First-principles data

crystal  symmetry  case  theory  remark  calculated band gap [eV]  lab value
Ni₄Ta₃  I4/mmm  +2% uniaxial strain along [100], other dimensions held  r2SCAN meta-GGA  -  0.00  -
AuTi₄Hf₂Sb  Pm  -  AM05  -  0.00  -
Mo₃S₅Se  R3  -  B3LYP  -  1.55  -
FeLiNa₂H₆  P-3m1  spins up-up-down  vdW-DF-cx  -  0.00  -
ZnPb₃Se₃Te  Pm  -  HISS  -  1.44  -
V₂Ti₂C₃  R-3m  -  HSE06 hybrid DFT  -  0.00  -
Ag₃Te₆BrCl₂  P1  at 3 GPa  HSE06 hybrid DFT  -  0.00  -
AgLuS₂  I4₁md  at 6 GPa  WC  -  0.74  -
HfGe₂ (hafnium digermanide)  Cmcm  -1.5% uniaxial strain along [100]  DFT (PBEsol)  -  0.00  unstrained HfGe2 (Cmcm): band gap = 0 eV (a metal, no gap)
TiPdNiAl  P-6m2  -  LAK  -  0.00  -
C₂H₆Zn  P2₁/c  at 0.5 GPa  HSE06+D3(BJ)  -  5.54  -
GaZnCr₄  P4/nmm  -  PBEsol+DMFT  not the ground state  0.00  -
MnMg₂As₂O₈  P-1  -  AM05  -  0.82  -
Pd₈Mn  I4/mmm  spins alternating (110) planes  DFT (PBEsol)  -  0.00  -
ZnHgMgTe₃  Imm2  +5.4% shear strain between [010] and [001]  HSE06 hybrid DFT  -  1.39  -
ZnPd₃Y₂Si₄  P-4m2  -2% biaxial strain in the (001) plane  DFT (PBEsol)  -  0.00  -
WNbZr  Imma  on the lattice of ZrVW  LAK  -  0.00  -
wurtzite cadmium telluride  P6₃mc  -  DFT (PBEsol)  -  0.68  CdTe (P63mc): band gap = 1.47 eV (film, UV-Vis absorption)
RbRhS2  R3m  -  HSE06 hybrid DFT  -  2.23  -
RhBa₃C₃N₃  P6₃/m  -  HSEsol  -  0.97  -
Co3Pt4Cu5  P3m1  +1.5% uniaxial strain along [11-20]  HISS  -  0.00  -
GaScN₂  R-3m  -  evGW0@r²SCAN  -  2.74  -
NbTaK₂O₆  Cm  +2% uniaxial strain along [001], other dimensions held  r²SCAN+D3(BJ)-ATM  -  2.54  unstrained KTa0.5Nb0.5O3 (alloy): band gap = 3.6 eV
Ca2CoNi3  C2/m  +3.6% uniaxial strain along [010], other dimensions held  HSE12  -  0.00  -